We ran r2SCAN+SOC on SnSi₂ (I4₁/amd) (remark: doubtful: the gap is so narrow that the bands may be crossed or inverted) and found that its calculated smallest direct gap is 0.121 eV.
When GaAl₂BAs₄ (P3m1) is calculated with optB88-vdW (remark: doubtful: the gap is so narrow that the bands may be crossed or inverted), the calculated smallest direct gap is 0.110 eV.
We ran DFT (LDA) on Ca₂SeH₂ (P3̄m1) and found that its calculated smallest direct gap is 2.396 eV.
We ran DFT-r2SCAN on Ca₂CuO₂Br (R3̄m) (on the lattice of Ca2CuO2Cl) and found that its calculated smallest direct gap is 3.090 eV.
When Ba₂Cu₂Cd₂S₅ (C2/m) (+1% uniaxial strain along [001]) is calculated with r2SCAN+rVV10, the calculated smallest direct gap is 1.545 eV. In the lab, unstrained Ba2Cu2Cd2S5 (C2/m) shows a band gap of 2.21 eV (UV-vis diffuse reflectance).
We ran evGW0@r2SCAN on Ag₄S₃O₃ (P1) (+2% biaxial strain in the (100) plane) (remark: doubtful) and found that its calculated smallest direct gap is 0.539 eV.
When InAlN₂ (P3m1) (-0.8% uniaxial strain along [1-100]) is calculated with DFT (LDA), the calculated smallest direct gap is 0.917 eV. Experiment gives Al0.5In0.5N (alloy, wurtzite, P63mc) an optical gap of 2.56 eV (film, sputtered on sapphire, degenerate n-type 10^20-10^21 cm-3, Burstein-Moss shifted).
When GaSeCl (P21/m) is calculated with r2SCAN+D3(BJ), the calculated smallest direct gap is 2.913 eV.
When AgCuAl₂S₄ (I4̄2m) (on the lattice of AgCuAl2Se4) is calculated with DFT-PBEsol, the calculated smallest direct gap is 0.631 eV.
When TeO₃ (tellurium trioxide) (R3̄c) (+3% uniaxial strain along [0001], other dimensions held) is calculated with M06-SX, the calculated smallest direct gap is 2.997 eV.
We ran HISS on N (C2/c) (at 8 GPa) and found that its calculated smallest direct gap is 9.935 eV. When N2 (Pa-3) is measured, the optical gap is 8.5 eV (film, 6 K, VUV absorption).
When Hg₂Mg₂Se₃Te (P4̄m2) is calculated with B1WC, the calculated smallest direct gap is 1.027 eV.
We ran DFT-HSE06 on open-framework silicon (Si24) (Cmcm) (+1.6% uniaxial strain along [010]) and found that its calculated smallest direct gap is 1.157 eV, its energy relative to the unstrained cell is 3.276 meV/atom and its uniaxial stress, positive in tension is 3.025 GPa. As measured, unstrained Si (Cmcm) has a smallest direct gap of 1.39 eV (powder, optical absorption edge).
We ran DFT-r2SCAN on CaAu₂GeS₂Se₂ (C2) and found that its calculated smallest direct gap is 1.682 eV.
We ran DFT-PBEsol on CdAs2PbO6 (R3) and found that its calculated smallest direct gap is 1.298 eV.
When NaCuF2 (P63/mmc) is calculated with DFT-r2SCAN, the calculated smallest direct gap is 0.402 eV.
When LiLa₂AuO₂Se₂ (P4̄m2) (+2.4% biaxial strain in the (001) plane) is calculated with DFT-HSE06, the calculated smallest direct gap is 2.090 eV.
We ran GW (G0W0 from r2SCAN) on MgZnO2 (I41/amd) (-2.25% biaxial strain in the (001) plane) and found that its calculated smallest direct gap is 5.276 eV. As measured, MgZnO2 (alloy, P63mc) has a band gap of 4.5 eV (film).
We ran GW (G0W0 from HSE06) on Tl₃VO₄ (thallium(I) orthovanadate) (Imm2) (-0.75% uniaxial strain along [100]) and found that its calculated smallest direct gap is 4.248 eV.
We ran B3LYP on GaAl2N3 (I-4m2) and found that its calculated smallest direct gap is 5.096 eV. As measured, GaAl2N3 (alloy, P63mc) has a band gap of 4.87 eV (film, optical transmittance and reflectance).
When B2S3 (Cmc21) (-0.5% uniaxial strain along [100]) is calculated with HSE12s, the calculated smallest direct gap is 3.128 eV.
When MgO (magnesium oxide) (+3.6% biaxial strain in the (110) plane, other dimensions held) is calculated with DFT-HSE06, the calculated smallest direct gap is 5.727 eV. When unstrained MgO (Fm-3m) is measured, the band gap is 7.8 eV (direct).
When HfZrPtSe₆ (P3m1) is calculated with mBEEF, the calculated smallest direct gap is 1.093 eV.
We ran SOGGA11-X on CaBiO2Cl (P21/m) and found that its calculated smallest direct gap is 6.670 eV.